With DFT (r2SCAN), we obtain for Sr2(SeO4)2·H2O [P3121] a volume of 14.4 Å3/atom. With DFT (r2SCAN), we obtain for Gd₄V₃O₄Se₅ [R-3m] a volume of 18.4 Å3/atom. Calculations on Sr₃TiO₅ [P4/ncc] with DFT (r2SCAN) yield a volume of 16.1 Å3/atom. Calculations on ZnSnSiO₅ [Pnnm] with DFT (r2SCAN) yield a volume of 12.9 Å3/atom. Calculations on CuAuAl₂O₄ [R-3m] with hybrid DFT (HSE06) yield a volume of 10.6 Å3/atom. With hybrid DFT (HSE06), we obtain for Cs₃Bi₂Cu₃O₆ [R-3m] a volume of 24.4 Å3/atom. Calculations on V₈FeNi₇Cu₈ [Pm] with DFT (r2SCAN) yield a volume of 11.6 Å3/atom. With DFT (r2SCAN), we obtain for Mn₂Be₆Si [P-3m1] a volume of 8.9 Å3/atom. With DFT (r2SCAN), we obtain for rock-salt MnN [Fm-3m] a volume of 9.2 Å3/atom. With optB86b-vdW, we obtain for GaGeS [R-3m] a volume of 22.6 Å3/atom. With r2SCAN+rVV10, we obtain for RaBaAs [R3m] a volume of 54.6 Å3/atom. With r2SCAN+rVV10, we obtain for Tl6SiCS7 [R3] a volume of 26.9 Å3/atom. With r2SCAN+rVV10, we obtain for Th₉O₁₀Te₈ [I4/mmm] a volume of 21.0 Å3/atom. With DFT (r2SCAN), we obtain for OsSeS [P213] a volume of 16.3 Å3/atom. With DFT (r2SCAN), we obtain for K₂Si₄O₉ [R3m] a volume of 18.0 Å3/atom. When K2Si4O9 (P63/m) is measured, the volume is 12.00 Å³/atom (diffraction). With DFT (r2SCAN), we obtain for Rb4Hf2ZrSn2O12 [P-3m1] a volume of 14.6 Å3/atom. Calculations on Cs₂Cu₂TiGeS₆ [C2] with r2SCAN+rVV10 yield a volume of 25.7 Å3/atom. With DFT (r2SCAN), we obtain for BaZr2TaC2N2 [R-3m] a volume of 13.8 Å3/atom. With DFT (r2SCAN), we obtain for MgZn₂O₃ [P6₁] a volume of 11.8 Å3/atom. Calculations on RbPO3 [Cmcm] with r2SCAN+rVV10 yield a volume of 18.0 Å3/atom. As measured, RbPO3 (P21/c) has a volume of 16.50 Å³/atom (diffraction). With r2SCAN+rVV10, we obtain for Cs2Zr9C9 [P4/nmm] (no spin) a volume of 21.7 Å3/atom. Calculations on La2ScZrN4 [P-3m1] with DFT (r2SCAN) yield a volume of 14.4 Å3/atom. With DFT-PBEsol, we obtain for Y₁₆Zr₂₁N₄₀ [R-3m] a volume of 13.2 Å3/atom. Calculations on HfZrO₂Se₂ [P2₁] with DFT (r2SCAN) yield a volume of 16.5 Å3/atom.